compound  space group  system  experimental value  method  volume [Å³/atom]
RhGa0.733Mg0.267  Pm-3m  random alloy  -  r2SCAN meta-GGA  13.7
15R-zinc sulphide  R3m  -  volume = 19.85 Å³/atom (15-layer polytype, diffraction)  r2SCAN meta-GGA  19.6
BiGa2S4  P4/nnc  -  -  r2SCAN meta-GGA  24.9
MgZnSe2  I-42d  -  -  r²SCAN+rVV10  24.2
BaMo2(PO4)3  R-3c  -  volume = 13.52 Å³/atom (diffraction)  r²SCAN+U  14.3
Bi3AsTe3  P21/m  -  -  r²SCAN+rVV10  33.4
titanium sulfide (Ti8S3)  C2/m  -  volume = 15.41 Å³/atom (diffraction)  r2SCAN meta-GGA  15.2
Tc-Mn-Be compound Tc2MnBe16  R3m  -  -  r2SCAN meta-GGA  8.6
CdGa2I6  R3  -  -  r²SCAN+rVV10  37.7
Pt0.25Ni0.75Ge  Pnma  random alloy  -  r2SCAN meta-GGA  14.1
InSb0.978N0.022  F-43m  random alloy  -  r²SCAN+rVV10  34.1
cesium thorium bromide (Cs2ThBr8)  C2/m  -  -  r²SCAN+rVV10  44.0